Computed values

When Cd₃SSe₂ (C2/m, No. 12) is calculated with HSE06, the calculated band gap Eg is 0.61 eV.
When TaVCo₂Sb₂ (P4̄m2, No. 115) is calculated with r2SCAN, the calculated band gap Eg is 0.00 eV.
When NbW (Cmme, No. 67) is calculated with r2SCAN, the electronic density of states near the Fermi level (within about 0.2 eV) is 0.653 states/eV per atom, the mean magnitude of the group velocity on the Fermi surface is 5.963 10⁵ m/s, the Voigt–Reuss–Hill shear modulus is 83.93 GPa, the Hill-averaged Young's modulus is 225.4 GPa, the Hill-averaged Poisson ratio is 0.343 and the aggregate compressional wave velocity VP is 5.067 km s⁻¹.
When TiW6 (R-3m) is calculated with r2SCAN, the calculated band gap Eg is 0.00 eV.
We ran HISS on Ag₄Pd₄Ge (I4/mmm, No. 139) (constrained to the Cu₄Ag₄Ge lattice) (remark: doubtful) and found that its electronic density of states near the Fermi level (within about 0.2 eV) is 0.309 states/eV per atom.
We ran LAK on KSrPdAg (Amm2, No. 38) and found that its electronic density of states near the Fermi level (within about 0.2 eV) is 0.275 states/eV per atom and its mean magnitude of the group velocity on the Fermi surface is 3.652 10⁵ m/s.
We ran LDA on CsTiO₆Cl (P312, No. 149) and found that its Voigt–Reuss–Hill shear modulus is 27.46 GPa, its Hill-averaged Young's modulus is 73.20 GPa, its elastic stiffness c11 is 169.0 GPa, its elastic stiffness c12 is 103.2 GPa and its elastic stiffness c13 is 25.68 GPa.
We ran HSE06 on Cu2HgGeTe2SSe (Cm) (+2.4% uniaxial strain along [001], other dimensions held) (remark: doubtful) and found that its calculated band gap Eg is 0.52 eV.
When CaAuAs (P6̄m2, No. 187) (+1.5% [11̄00] uniaxial strain) is calculated with PET-MAD-S 1.6 (machine-learned potential), the lowest q = 0 optical phonon frequency ν_opt (minus sign if imaginary) is 47.73 cm⁻¹.
When La₃Y₃InGa₂Ge₃ (C2, No. 5) (+3% equibiaxial strain in (001), other strain components zero) is calculated with PBEsol (remark: without LO-TO splitting), the ω_max(Γ) is 177 cm⁻¹.
When Ca6SeSTe4 (C2/m) is calculated with r2SCAN, the total (electronic + ionic) dielectric constant is 11.8.
We ran r2SCAN on FeMn₄Ge₃ (P4/mmm, No. 123) (remark: doubtful) and found that its cell volume per atom is 14.3 Å3/atom.
When C11b Ti₂Pd is calculated with PBEsol, the ρ0λ within the basal plane is 10.24 10⁻¹⁶ Ω m² and the ρ0 × λ (∥ c) is 13.71 10⁻¹⁶ Ω m².
We ran r2SCAN+rVV10 on MoAlN₂ (I4₁/amd, No. 141) and found that its electronic density of states near the Fermi level (within about 0.2 eV) is 0.325 states/eV per atom.
When TiAg (P6̄m2, No. 187) (3/3 superlattice) is calculated with PBEsol, the density is 7.760 g cm⁻³, the average nearest-neighbor distance is 2.837 Å, the lattice parameter a is 2.878 Å, the unit-cell parameter c is 13.94 Å, the average distance d_avg from Ti to the 12 nearest atoms is 2.851 Å and the average distance d_avg from Ag to the 12 nearest atoms is 2.883 Å.
When RbAlSi (P6₃/mmc, No. 194) (constrained to the KAlSi lattice) is calculated with HSE06, the calculated band gap Eg is 0.79 eV.
We ran SevenNet-l3i5 (machine-learned potential) on LaSc₂Zn (P4/mmm, No. 123) (remark: without LO-TO splitting) and found that its ω_max(Γ) is 160 cm⁻¹.
We ran r2SCAN on antiperovskite Sc3InN (Pm-3m) and found that its lattice parameter a is 4.455 Å, its density is 4.954 g cm⁻³, its average nearest-neighbor distance is 2.412 Å, its minimum first-shell distance around Sc is 2.227 Å and its longest center-to-vertex distance in the Sc coordination polyhedron is 2.227 Å. When it is measured, a = 4.448 Å (diffraction).
We ran TASK on Y₂ScInN₄ (P4mm, No. 99) and found that its electron effective mass m* is 0.33 mₑ.
We ran B1WC on HgZn₃SeTe₃ (P3m1, No. 156) and found that its calculated Eg^dir is 0.725 eV.
When Ag₂B (P6₃/mmc, No. 194) is calculated with HSE06, the compression modulus is 105 GPa.
When CaZnOS (P63mc) (+1.5% uniaxial strain along [11-20]) is calculated with PBEsol, the strain energy is 1.174 meV atom⁻¹ and the tension-positive uniaxial stress is 1.477 GPa.
When MgTaCu2 (P4/mmm) is calculated with PBEsol, the elastic stiffness c13 is 105.0 GPa, the elastic stiffness c33 is 139.5 GPa, the elastic stiffness c44 is 93.84 GPa, the intraband plasma frequency ωp (isotropic average) is 6.431 eV, the intraband plasma energy for polarisation parallel to the basal plane is 6.974 eV and the c-axis unscreened plasma energy is 5.178 eV.
We ran PBEsol on Ag₂Ga₂S₃Te (C2, No. 5) (-1.5% equibiaxial strain in (001)) (remark: without LO-TO splitting) and found that its ω_max(Γ) is 346 cm⁻¹.